{"formula": "Ag2TeO4", "sg": "C2/m", "case": "at 600 K", "xc": "DFT (r2SCAN)", "κL [W/m·K]": 2.3, "lattice thermal conductivity κ_pure of isotopically pure material [W/m·K]": 2.3, "lattice thermal conductivity including grain-boundary scattering (100 nm grains) [W/m·K]": 2.1, "lattice thermal diffusivity [mm²/s]": 0.79, "ρc_v [MJ/(m³ K)]": 2.89, "heat-capacity-weighted anharmonic linewidth (% of frequency)": 6.6}
{"formula": "Mn2GeS4", "sg": "Pnma", "case": "at 600 K", "xc": "DFT (r2SCAN)", "lattice thermal conductivity (κl) along [100] [W/m·K]": 0.91, "κL,b [W/m·K]": 1.3, "κL along c [W/m·K]": 1.7}
{"formula": "tetragonal CuGa5Te8", "sg": "P-42m, No. 111", "case": "600 K", "xc": "r2SCAN+rVV10", "κL [W/m·K]": 2.3, "lattice thermal conductivity κ_pure of isotopically pure material [W/m·K]": 2.3, "lattice thermal conductivity including grain-boundary scattering (100 nm grains) [W/m·K]": 1.6, "lattice thermal diffusivity [mm²/s]": 1.6, "ρc_v [MJ/(m³ K)]": 1.38, "heat-capacity-weighted anharmonic linewidth (% of frequency)": 2.9}
{"formula": "hexagonal Pr3WO6(BO3)", "sg": "P63, No. 173", "case": "600 K", "xc": "DFT (r2SCAN)", "κL [W/m·K]": 1.5, "lattice thermal conductivity κ_pure of isotopically pure material [W/m·K]": 1.6, "lattice thermal conductivity including grain-boundary scattering (100 nm grains) [W/m·K]": 1.3, "lattice thermal diffusivity [mm²/s]": 0.53, "ρc_v [MJ/(m³ K)]": 2.82, "heat-capacity-weighted anharmonic linewidth (% of frequency)": 5.5}
{"formula": "orthorhombic CaZn2WN4", "sg": "Pmn21, No. 31", "case": "600 K", "xc": "DFT (r2SCAN)", "κL [W/m·K]": 4.9, "lattice thermal conductivity κ_pure of isotopically pure material [W/m·K]": 4.9, "lattice thermal conductivity including grain-boundary scattering (100 nm grains) [W/m·K]": 3.3, "lattice thermal diffusivity [mm²/s]": 1.7, "ρc_v [MJ/(m³ K)]": 2.83, "heat-capacity-weighted anharmonic linewidth (% of frequency)": 3.8}
{"formula": "orthorhombic Ba2Sc2O5", "sg": "Ima2, No. 46", "case": "300 K", "xc": "DFT (r2SCAN)", "lattice thermal conductivity (κl) along [100] [W/m·K]": 2.7, "κL,b [W/m·K]": 3.0, "κL along c [W/m·K]": 3.9}
{"formula": "Ca2ZnAsP", "sg": "Cmc21", "case": "at 600 K", "xc": "DFT (r2SCAN)", "lattice thermal conductivity (κl) along [100] [W/m·K]": 2.1, "κL,b [W/m·K]": 0.98, "κL along c [W/m·K]": 1.4}
{"formula": "monoclinic Sr5CaTe6", "sg": "C2/m, No. 12", "case": "600 K", "xc": "r2SCAN+rVV10", "lattice thermal conductivity (κl) along [100] [W/m·K]": 3.4, "κL,b [W/m·K]": 3.1, "κL along c [W/m·K]": 3.4}
{"formula": "MgRuO4", "sg": "P2/c", "case": "at 300 K", "xc": "DFT (r2SCAN)", "κL [W/m·K]": 8.4, "lattice thermal conductivity κ_pure of isotopically pure material [W/m·K]": 8.5, "lattice thermal conductivity including grain-boundary scattering (100 nm grains) [W/m·K]": 6.2, "lattice thermal diffusivity [mm²/s]": 2.9, "ρc_v [MJ/(m³ K)]": 2.86, "heat-capacity-weighted anharmonic linewidth (% of frequency)": 1.9}
{"formula": "trigonal BiAlTeO6", "sg": "P312, No. 149", "case": "600 K", "xc": "DFT (r2SCAN)", "lattice thermal conductivity (κl) along [100] [W/m·K]": 3.8, "κL,b [W/m·K]": 3.8, "κL along c [W/m·K]": 2.8}
{"formula": "PbAl2S4", "sg": "Cccm", "case": "at 300 K", "xc": "DFT (r2SCAN)", "κL [W/m·K]": 1.2, "lattice thermal conductivity κ_pure of isotopically pure material [W/m·K]": 1.3, "lattice thermal conductivity including grain-boundary scattering (100 nm grains) [W/m·K]": 1.2, "lattice thermal diffusivity [mm²/s]": 0.81, "ρc_v [MJ/(m³ K)]": 1.54, "heat-capacity-weighted anharmonic linewidth (% of frequency)": 5.6}
{"formula": "Li2Co(SO4)2", "sg": "P21/c", "case": "at 600 K", "xc": "r2SCAN+U", "κL [W/m·K]": 1.7, "lattice thermal conductivity κ_pure of isotopically pure material [W/m·K]": 1.7, "lattice thermal conductivity including grain-boundary scattering (100 nm grains) [W/m·K]": 1.6, "lattice thermal diffusivity [mm²/s]": 0.56, "ρc_v [MJ/(m³ K)]": 3.08, "heat-capacity-weighted anharmonic linewidth (% of frequency)": 6.3}
{"formula": "orthorhombic YAgHfS4", "sg": "Imma, No. 74", "case": "600 K", "xc": "DFT (r2SCAN)", "lattice thermal conductivity (κl) along [100] [W/m·K]": 1.2, "κL,b [W/m·K]": 0.99, "κL along c [W/m·K]": 0.98}
{"formula": "Ca3BiP", "sg": "Pnma", "case": "at 300 K", "xc": "r2SCAN+rVV10", "lattice thermal conductivity (κl) along [100] [W/m·K]": 1.2, "κL,b [W/m·K]": 1.4, "κL along c [W/m·K]": 1.2}
{"formula": "Chevrel-phase Mo3Te4", "case": "600 K", "xc": "DFT (r2SCAN)", "remark": "metallic, and in good metals electrons carry most of the heat; the lattice part leaves out scattering by electrons, so may be too high", "κL [W/m·K]": 2.3, "lattice thermal conductivity κ_pure of isotopically pure material [W/m·K]": 2.4, "lattice thermal conductivity including grain-boundary scattering (100 nm grains) [W/m·K]": 1.4, "lattice thermal diffusivity [mm²/s]": 1.5, "ρc_v [MJ/(m³ K)]": 1.55, "heat-capacity-weighted anharmonic linewidth (% of frequency)": 2.9}
{"formula": "monoclinic Ag2MgF8", "sg": "P21/c, No. 14", "case": "300 K", "xc": "DFT (r2SCAN)", "κL [W/m·K]": 2.1, "lattice thermal conductivity κ_pure of isotopically pure material [W/m·K]": 2.1, "lattice thermal conductivity including grain-boundary scattering (100 nm grains) [W/m·K]": 1.7, "lattice thermal diffusivity [mm²/s]": 0.80, "ρc_v [MJ/(m³ K)]": 2.59, "heat-capacity-weighted anharmonic linewidth (% of frequency)": 3.3}
{"formula": "rhombohedral Ag3Bi3MnSe8", "sg": "R-3m, No. 166", "case": "300 K", "xc": "r2SCAN+rVV10", "remark": "metallic, and in good metals electrons carry most of the heat; the lattice part leaves out scattering by electrons, so may be too high", "κL [W/m·K]": 0.87, "lattice thermal conductivity κ_pure of isotopically pure material [W/m·K]": 0.88, "lattice thermal conductivity including grain-boundary scattering (100 nm grains) [W/m·K]": 0.80, "lattice thermal diffusivity [mm²/s]": 0.54, "ρc_v [MJ/(m³ K)]": 1.63, "heat-capacity-weighted anharmonic linewidth (% of frequency)": 7.9}
{"formula": "tetragonal BaCa2Ti2H14", "sg": "I4/mmm, No. 139", "case": "300 K", "xc": "DFT (r2SCAN)", "κL [W/m·K]": 7.9, "lattice thermal conductivity κ_pure of isotopically pure material [W/m·K]": 8.1, "lattice thermal conductivity including grain-boundary scattering (100 nm grains) [W/m·K]": 4.6, "lattice thermal diffusivity [mm²/s]": 4.6, "ρc_v [MJ/(m³ K)]": 1.72, "heat-capacity-weighted anharmonic linewidth (% of frequency)": 1.3}
{"formula": "monoclinic GdLu3S6", "sg": "P21/m, No. 11", "case": "600 K", "xc": "DFT (r2SCAN)", "lattice thermal conductivity (κl) along [100] [W/m·K]": 1.2, "κL,b [W/m·K]": 2.1, "κL along c [W/m·K]": 1.6}
{"formula": "rhombohedral Ca2PI", "sg": "R-3m, No. 166", "case": "300 K", "xc": "r2SCAN+rVV10", "lattice thermal conductivity (κl) along [100] [W/m·K]": 3.5, "κL,b [W/m·K]": 3.5, "κL along c [W/m·K]": 2.0}
{"formula": "La3GaO6", "sg": "Cmc21", "case": "at 300 K", "xc": "DFT (r2SCAN)", "κL [W/m·K]": 3.2, "lattice thermal conductivity κ_pure of isotopically pure material [W/m·K]": 3.2, "lattice thermal conductivity including grain-boundary scattering (100 nm grains) [W/m·K]": 2.2, "lattice thermal diffusivity [mm²/s]": 1.5, "ρc_v [MJ/(m³ K)]": 2.18, "heat-capacity-weighted anharmonic linewidth (% of frequency)": 2.6}
{"formula": "Lu2Si2O7", "sg": "C2/m", "case": "at 300 K", "xc": "DFT (r2SCAN)", "κL [W/m·K]": 9.1, "lattice thermal conductivity κ_pure of isotopically pure material [W/m·K]": 9.2, "lattice thermal conductivity including grain-boundary scattering (100 nm grains) [W/m·K]": 5.2, "lattice thermal diffusivity [mm²/s]": 4.0, "ρc_v [MJ/(m³ K)]": 2.26, "heat-capacity-weighted anharmonic linewidth (% of frequency)": 1.6, "expt.": "thermal conductivity 4.4 W/(m K) (295 K)"}
{"formula": "rhombohedral CaIn2SnO6", "sg": "R3, No. 146", "case": "300 K", "xc": "DFT (r2SCAN)", "κL [W/m·K]": 10, "lattice thermal conductivity κ_pure of isotopically pure material [W/m·K]": 10, "lattice thermal conductivity including grain-boundary scattering (100 nm grains) [W/m·K]": 5.4, "lattice thermal diffusivity [mm²/s]": 4.1, "ρc_v [MJ/(m³ K)]": 2.52, "heat-capacity-weighted anharmonic linewidth (% of frequency)": 1.8}
{"formula": "BaMgBiF", "sg": "P4/nmm", "case": "at 300 K", "xc": "r2SCAN+rVV10", "lattice thermal conductivity (κl) along [100] [W/m·K]": 4.1, "κL,b [W/m·K]": 4.1, "κL along c [W/m·K]": 2.9}
{"formula": "monoclinic Ba2SrUO6", "sg": "P21/c, No. 14", "case": "300 K", "xc": "DFT (r2SCAN)", "κL [W/m·K]": 1.7, "lattice thermal conductivity κ_pure of isotopically pure material [W/m·K]": 1.7, "lattice thermal conductivity including grain-boundary scattering (100 nm grains) [W/m·K]": 1.4, "lattice thermal diffusivity [mm²/s]": 0.84, "ρc_v [MJ/(m³ K)]": 2.04, "heat-capacity-weighted anharmonic linewidth (% of frequency)": 4.3}
{"formula": "rhombohedral Ca2ZrSnO6", "sg": "R3, No. 146", "case": "600 K", "xc": "DFT (r2SCAN)", "lattice thermal conductivity (κl) along [100] [W/m·K]": 4.1, "κL,b [W/m·K]": 4.1, "κL along c [W/m·K]": 3.7}
{"formula": "triclinic CuSnF6", "sg": "P-1, No. 2", "case": "300 K", "xc": "DFT (r2SCAN)", "κL [W/m·K]": 3.9, "lattice thermal conductivity κ_pure of isotopically pure material [W/m·K]": 3.9, "lattice thermal conductivity including grain-boundary scattering (100 nm grains) [W/m·K]": 3.3, "lattice thermal diffusivity [mm²/s]": 1.5, "ρc_v [MJ/(m³ K)]": 2.64, "heat-capacity-weighted anharmonic linewidth (% of frequency)": 3.8}
{"formula": "rhombohedral lithium niobite", "sg": "R3m, No. 160", "case": "300 K", "xc": "DFT (r2SCAN)", "κL [W/m·K]": 21, "lattice thermal conductivity κ_pure of isotopically pure material [W/m·K]": 21, "lattice thermal conductivity including grain-boundary scattering (100 nm grains) [W/m·K]": 15, "lattice thermal diffusivity [mm²/s]": 6.5, "ρc_v [MJ/(m³ K)]": 3.21, "heat-capacity-weighted anharmonic linewidth (% of frequency)": 2.1}
{"formula": "rhombohedral Sr6ScGa(BO3)6", "sg": "R-3, No. 148", "case": "300 K", "xc": "DFT (r2SCAN)", "lattice thermal conductivity (κl) along [100] [W/m·K]": 2.4, "κL,b [W/m·K]": 2.4, "κL along c [W/m·K]": 3.2}
{"formula": "tetragonal Ba2ZrTiN4", "sg": "P4mm, No. 99", "case": "300 K", "xc": "DFT (r2SCAN)", "κL [W/m·K]": 6.0, "lattice thermal conductivity κ_pure of isotopically pure material [W/m·K]": 6.1, "lattice thermal conductivity including grain-boundary scattering (100 nm grains) [W/m·K]": 4.0, "lattice thermal diffusivity [mm²/s]": 3.1, "ρc_v [MJ/(m³ K)]": 1.96, "heat-capacity-weighted anharmonic linewidth (% of frequency)": 1.9}
{"formula": "cubic Ba2ZrTiO6", "sg": "Fm-3m, No. 225", "case": "600 K", "xc": "DFT (r2SCAN)", "κL [W/m·K]": 3.2, "lattice thermal conductivity κ_pure of isotopically pure material [W/m·K]": 3.2, "lattice thermal conductivity including grain-boundary scattering (100 nm grains) [W/m·K]": 2.9, "lattice thermal diffusivity [mm²/s]": 1.1, "ρc_v [MJ/(m³ K)]": 2.86, "heat-capacity-weighted anharmonic linewidth (% of frequency)": 7.5}
{"formula": "rhombohedral Ba3Ir2O9", "sg": "R-3c, No. 167", "case": "600 K", "xc": "DFT (r2SCAN)", "lattice thermal conductivity (κl) along [100] [W/m·K]": 1.1, "κL,b [W/m·K]": 1.1, "κL along c [W/m·K]": 1.1}